At the HSE12 level, substitutional gold on the iridium site (site 2 of 3) in WIr2Rh [Amm2, #38] (sublattice concentration 1/16) shows a density of states within about 0.4 eV of the Fermi level of 0.427 states/eV per atom.

According to HSE06, Ca2Ag2BiSb [Pmc21, #26] has an energy of formation of -0.72 eV/atom.

At the PBEsol level, ZrPtAl [P-62m, #189] (remark: doubtful: the cells may differ in a second way, such as a distortion that only some of them made, so their differences needn't come from the stated change) shows a density of states within about 0.4 eV of the Fermi level of 0.611 states/eV per atom.

At the PBEsol level, ScInAl4N6 [Cm, #8] shows a volume of 11.9 Å³/atom.

According to PBEsol, O substituting for F (site 3 of 4) in NaVF4 [P21/c] (1 in 32) has a substitution energy of 0.12 eV.

According to PBEsol, a (001) slab of Ni2Cu [C2/c, #15] (slab thickness = 6.1 Å) has a calculated band gap of 0.00 eV.

At the r²SCAN level, a (100)-oriented slab of CsHSe (slab thickness of about 10 Å, indexed in the ordered cell, Cs atoms nearest the surface replaced with Na) shows a calculated smallest direct gap of 3.007 eV.

According to r²SCAN, tetragonal SnTiO3 [P4mm] has a bulk modulus of 77 GPa. In the lab, SnTiO3 (R-3) shows a bulk modulus of 23 GPa (synchrotron powder diffraction in a diamond anvil cell to 19 GPa).

At the HSE06 level, the (100) surface of Rb2MgCl2Br2 [I4/mmm] (10.0 Å film) shows an ionization energy of 6.57 eV.

According to HISS, neutral nitrogen at an interstitial site in Pt5TlP [P4/mmm, #123] (28-atom host supercell) has a density of states within about 0.4 eV of the Fermi level of 0.216 states/eV per atom.

According to PBEsol, TaWCo4 [P-3m1, #164] has a volume of 11.9 Å³/atom.

According to mBEEF, Hf5TiN6 [P-6m2, #187] has a density of states within about 0.4 eV of the Fermi level of 0.245 states/eV per atom.

At the r2SCAN+SOC level, HfZrPd2Ge2 [Cm, #8] shows a calculated band gap of 0.00 eV.

At the r2SCAN+D3(BJ) level, a freestanding sheet of PdNb2Te6 [C2/m, #12] (1L) shows a density of states within about 0.2 eV of the Fermi level of 0.258 states/eV per atom.

According to SevenNet-0 (machine-learned potential), W6Ni7 [R-3m, #166] has an elastic constant C44 of 57.16 GPa, a Poisson's ratio (Hill average) of 0.374, a longitudinal speed of sound in a polycrystal of 5.154 km/s, a transverse speed of sound in a polycrystal of 2.315 km/s and an elastic Debye temperature of 330.5 K.

According to r2SCAN+rVV10+SOC, substitutional potassium on the lanthanum site in LaIr3Pt2 [P6/mmm, #191] (sublattice concentration 1/6) (remark: doubtful) has a substitution energy of 4.73 eV.

At the rev-vdW-DF2 level, substitutional carbon on the boron site in Ta5GaB2 [Fmmm, #69] (sublattice concentration 1/8) shows a density of states within about 0.4 eV of the Fermi level of 0.443 states/eV per atom.

At the PBEsol level, substitutional germanium on the phosphorus site in Ag2CuPS4 [I-4, #82] (sublattice concentration 1/4) shows a substitution energy of 0.07 eV.

According to r²SCAN, substitutional indium on the cadmium site (next to 4 S) in Pb3Cd3S4Se2 [Cm, #8] (sublattice concentration 1/9) has a lattice constant a of 15.25 Å, a lattice constant b of 4.458 Å, a lattice constant c of 10.65 Å, a mean distance from the doped site to its 4 nearest neighbours of 2.719 Å and a change in volume per atom of 0.393 %.

At the HSE06 level, substitutional phosphorus on the nitrogen site in LaCN2F [Cmcm, #63] (sublattice concentration 1/20) shows a calculated widest gap near the Fermi level of 3.386 eV and a calculated gap between filled and empty levels of 3.386 eV.

At the WC level, a neutral native osmium interstitial in NbOsSb [F-43m, #216] (24-atom host supercell) (remark: doubtful: the moment doesn't fit the electron count, so bands are partly filled on this k-mesh) shows a net spin moment of the cell of 1.665 μB and a largest spin moment on one atom of 0.159 μB.

According to optB88-vdW, HfWSi [Pnma] has a density of states within about 0.4 eV of the Fermi level of 0.404 states/eV per atom.

At the HSE06 level, a (11-20)-oriented slab of CoCu2Al (~8 Å thick, outermost Al replaced by In) (remark: doubtful) shows a work function of 4.23 eV.

According to GFN1-xTB (tight binding), a neutral Si interstitial in SnSi13 [I-4m2] (28-atom cell) has a calculated gap between filled and empty levels of 0.000 eV.

According to r²SCAN, a (10-10) slab of PtNi3 [R-3m, #166] (slab thickness = 6.8 Å) has a density of states within about 0.2 eV of the Fermi level of 0.884 states/eV per atom, a spin polarisation near the Fermi level of -61.40 % and a largest spin moment on one atom of 1.054 μB.

According to PBEsol, substitutional thallium on the indium site (site 2 of 2) in Y2ScIn3Se6 [C2/m, #12] (sublattice concentration 1/12) has a calculated widest gap near the Fermi level of 0.250 eV and a calculated gap between filled and empty levels of 0.250 eV.

According to HSE06, the (11-20) surface of Ca2LaBiO6 [R-3] (6.0 Å film) has a calculated smallest direct gap of 3.037 eV.

At the r²SCAN level, a (0001) slab of Co2Sn3 [P63/mmc, #194] (slab thickness = 6.3 Å) shows a work function of 4.23 eV.

At the r2SCAN+D3(BJ)-ATM+SOC level, HfTi2TaN4 [P3m1] shows a density of states within about 0.4 eV of the Fermi level of 0.365 states/eV per atom.

At the HISS level, a neutral He interstitial in WCr4Al [F-43m] (24-atom cell) shows a density of states within about 0.4 eV of the Fermi level of 0.361 states/eV per atom.

At the optPBE-vdW level, substitutional arsenic on the phosphorus site in AgCuPS4 [I-4, #82] (sublattice concentration 1/5) (remark: doubtful: it includes the strain energy of another functional's geometry) shows a substitution energy of 1.02 eV.

At the MS1 level, La2Pd3TiGe4 [P-4m2, #115] shows a density of states within about 0.4 eV of the Fermi level of 0.469 states/eV per atom.